DFT results

With r²SCAN+D3(BJ), we obtain for Mo3WS6Se2 (Cm) (at 6 gigapascals) (remark: doubtful) an electron effective mass of 0.50 m_e.
Calculations on MnIrGa2 (P4/mmm) (+1% uniaxial strain along [100], other dimensions held) with DFT-PBEsol yield a calculated band gap of 0.00 eV.
With LAK, we obtain for IrMn3N (Pm-3m) (-0.5% (001) biaxial strain) (remark: doubtful) a calculated band gap of 0.00 eV.
Calculations on NiCuRu2 (Pmmm) (+3% (001) biaxial strain) with DFT-PBE yield a density of states within about 0.2 eV of the Fermi level of 1.177 states/eV per atom and a mean Fermi velocity of 3.265 10⁵ m/s.
Calculations on ordered Sn0.75Si0.25Se2 (P-3m1) with PBE+D3(BJ) (remark: doubtful: the gap is so narrow that the bands may be inverted) yield a hole mass (harmonic mean over directions) of 0.665 m_e.
Calculations on CrPO2S2 (Cmmm) with DFT-PBE yield a formation energy of -0.78 eV/atom.
In experiments on CaGaSnH (P3m1), a = 4.385, c = 4.968 Å (diffraction). Calculations on CaGaSnH (P3m1) with DFT-PBE yield a density of 4.591 g/cm³, a lattice constant a of 4.390 Å, a lattice constant c of 4.974 Å and a mean distance from the Sn site to its 3 nearest neighbours of 2.665 Å.
With PBE+U, we obtain for Sr2Cr3MnO8 (P21) a volume of 14.3 Å³/atom.